[PBE+U] CoTeO₃F (P2₁/c): lattice constant a = 5.012 Å, lattice constant b = 5.112 Å, lattice constant c = 13.00 Å, β of the conventional cell = 107.0 °
[GGA-PBE] FePtNi₂ (P-6m2), +1.2% uniaxial strain along [1-100]: lattice constant a = 2.657 Å, lattice constant c = 8.362 Å, density = 12.06 g/cm³, mean distance to the nearest neighbour = 2.515 Å, shortest distance from Fe to its first shell of neighbours = 2.479 Å, longest distance from Fe to its first shell of neighbours = 2.657 Å
[GGA-PBE] Ba2LaRuO6 (R-3), at 10 GPa: lattice constant a = 6.003 Å, lattice constant c = 14.37 Å, density = 6.783 g/cm³, mean distance to the nearest neighbour = 2.136 Å, shortest distance from O to its first shell of neighbours = 1.946 Å, longest distance from O to its first shell of neighbours = 1.946 Å
[PBE+U] CoCrV2O8 (C2/m): lattice constant a = 9.917 Å, lattice constant b = 9.027 Å, lattice constant c = 6.959 Å, β of the conventional cell = 107.6 °
[r²SCAN] W₃Ge₂Si₄ (Cm): lattice constant a = 8.567 Å, lattice constant b = 3.249 Å, lattice constant c = 9.760 Å, density = 10.69 g/cm³, mean distance to the nearest neighbour = 2.604 Å, β of the conventional cell = 112.3 °
[GGA-PBEsol] GaAl₂N₃ (I-4m2): lattice constant a = 3.127 Å, lattice constant c = 13.21 Å, density = 4.258 g/cm³, mean distance to the nearest neighbour = 1.903 Å
[GGA-PBE] MnSiO4 (Cmmm), +1% biaxial strain in the (001) plane: lattice constant a = 6.225 Å, lattice constant b = 6.247 Å, lattice constant c = 2.741 Å, density = 4.582 g/cm³, mean distance to the nearest neighbour = 1.822 Å, shortest distance from Mn to its first shell of neighbours = 1.873 Å
[GGA-PBE] La₂YAl₃O₉ (Cmmm): lattice constant a = 5.347 Å, lattice constant b = 16.03 Å, lattice constant c = 3.778 Å, density = 6.069 g/cm³, mean distance to the nearest neighbour = 2.037 Å, shortest distance from Al to its first shell of neighbours = 1.881 Å
[GGA-PBEsol] InSbNi₂O₆ (R3), -1% biaxial strain in the (0001) plane: lattice constant a = 5.152 Å, lattice constant c = 14.14 Å, density = 6.895 g/cm³, mean distance to the nearest neighbour = 2.010 Å, shortest distance from In to its first shell of neighbours = 2.109 Å, longest distance from In to its first shell of neighbours = 2.260 Å; vs lab value: unstrained InSbNi2O6 (trigonal corundum-related Ni3TeO6 type, R3): a = 5.217, c = 14.017 Å (295 K, hexagonal setting, X-ray powder diffraction)
[GGA-PBE] α-manganese sulfide (Fm-3m), at 6 GPa (remark: not the ground state): lattice constant a = 4.954 Å, density = 4.753 g/cm³, mean distance to the nearest neighbour = 2.477 Å, shortest distance from Mn to its first shell of neighbours = 2.477 Å, longest distance from Mn to its first shell of neighbours = 2.477 Å, change in volume = -7.738 %; vs lab value: MnS (Fm-3m) at ambient pressure: a = 5.222 Å (powder, X-ray diffraction), density 3990 kg/m³ (298 K)
[PBE+U] Sr2CuFe2O5 (Immm): lattice constant a = 3.400 Å, lattice constant b = 4.246 Å, lattice constant c = 18.50 Å
[rev-vdW-DF2] SnGeBi4Te8 (C2/m): lattice constant a = 27.85 Å, lattice constant b = 4.403 Å, lattice constant c = 7.641 Å, density = 7.291 g/cm³, mean distance to the nearest neighbour = 3.070 Å, β of the conventional cell = 95.34 °